Q: What does PBEsol+SOC give for BaFeRhO6 in P312 (remark: doubtful)?
A: The total magnetic moment per atom is 0.12 μ_B/atom.

Q: What does LDA give for Sr2FeNbO6 in Fm-3m?
A: The total magnetic moment per atom is 0.43 μ_B/atom.

Task: estimate the PBEsol result for Ga2CrTeO8 in Cmmm (+2.4% biaxial strain in the (001) plane).
Answer: total magnetic moment per atom 0.17 μ_B/atom

Task: estimate the PBEsol result for Nb3MnO6 in P6322.
Answer: total magnetic moment per atom 0.41 μ_B/atom

Task: estimate the HSE06 result for MnRhAsO in Pmmn (spins up-up-down-down).
Answer: total magnetic moment per atom 0.00 μ_B/atom

Task: estimate the PBEsol result for MnTe in P63/mmc (remark: not the ground state).
Answer: total magnetic moment per atom 1.82 μ_B/atom

Q: What does PBEsol give for Sr2NiTaO6 in Fm-3m (spins alternating (001) planes)?
A: The total magnetic moment per atom is 0.00 μ_B/atom.

Q: What does rMS-RPBEl give for hexagonal FeGe (uniaxial strain ε = +0.8% along [11-20])?
A: The total magnetic moment per atom is 0.71 μ_B/atom.
In experiments on unstrained FeGe (cubic B20, P213), the saturation moment per atom is 0.5 μB.

Q: What does LDA give for Mg2Sc2Co in I4/mmm?
A: The total magnetic moment per atom is 0.08 μ_B/atom.

Task: estimate the PBEsol result for Ag2Sb2MnSe6 in C2 (C2 order with 67% unlike pairs).
Answer: total magnetic moment per atom 0.30 μ_B/atom

Q: What does r2SCAN+rVV10 give for Mn2CP2O2 in C2/m?
A: The total magnetic moment per atom is 0.00 μ_B/atom.

Q: What does r2SCAN give for Fe3Mn2Pt4Ni3 in P2/m (remark: doubtful)?
A: The total magnetic moment per atom is 1.13 μ_B/atom.